Calculated properties

DFT-r2SCAN run on Nb6Mo5Ru (space group Immm, #71) finished: compression modulus = 229 GPa
DFT-PBEsol run on CaNiIn2 (space group Cmcm, #63) finished: compression modulus = 66 GPa
r2SCAN+rVV10 run on Pd4Ag7Au (space group P-1, #2) finished: compression modulus = 142 GPa
r2SCAN+U run on KFeMo2O8 (space group C2/c, #15) finished: compression modulus = 28 GPa
r2SCAN+rVV10 run on CuGePS (space group Pca2_1, #29) finished: compression modulus = 88 GPa
DFT-r2SCAN run on AgZnGaSe3 (space group Cm) finished: compression modulus = 60 GPa
DFT-r2SCAN run on brannerite-type magnesium metavanadate finished: compression modulus = 59 GPa
DFT-r2SCAN run on MnFe14Ga (space group Pm-3m, #221) finished: compression modulus = 164 GPa
DFT-r2SCAN run on CoCu3Al6 (space group P3m1, #156) finished: compression modulus = 127 GPa
DFT-r2SCAN run on Ti7W(CO3)16 (space group P-1, #2) finished: compression modulus = 41 GPa
r2SCAN+rVV10 run on MgScAlO4 (space group P2_1/m, #11) finished: compression modulus = 168 GPa; vs lab value: MgScAlO4 (rhombohedral YbFe2O4-type layered, R-3m): bulk modulus = 143 GPa (300 K, high-pressure synchrotron powder XRD)
DFT-r2SCAN run on MgPt6Cu (space group Fm-3m, #225) finished: compression modulus = 224 GPa
r2SCAN+rVV10 run on Li7Ti7Nb5O30 (space group P3, #143) finished: compression modulus = 123 GPa
DFT-PBEsol run on ZrCoP (space group Pnma, #62) finished: compression modulus = 214 GPa
r2SCAN+rVV10 run on Sc4TiN4 (space group I4/m, #87) finished: compression modulus = 182 GPa
r2SCAN+rVV10 run on TbAlSn2O7 (space group P2_1/c, #14) finished: compression modulus = 115 GPa
r2SCAN+rVV10 run on CdSiN2 (space group I-42d, #122) finished: compression modulus = 196 GPa
r2SCAN+rVV10 run on Ba3Al2O6 (space group I4/mmm, #139) finished: compression modulus = 117 GPa
r2SCAN+rVV10 run on Zr2Cu2Ga3 (space group Cmcm, #63) finished: compression modulus = 134 GPa
DFT-r2SCAN run on La4GeSe3 (space group I4/mmm, #139) finished: compression modulus = 68 GPa
r2SCAN+U run on TiSn2O6 (space group P4_2/mnm, #136) finished: compression modulus = 217 GPa
DFT-r2SCAN run on CaBiO2Cl (space group P21/m) finished: compression modulus = 50 GPa
DFT-r2SCAN run on CoSi4 (space group I4/mmm) finished: compression modulus = 155 GPa
DFT-r2SCAN run on double perovskite Ba2MgMoO6 finished: compression modulus = 134 GPa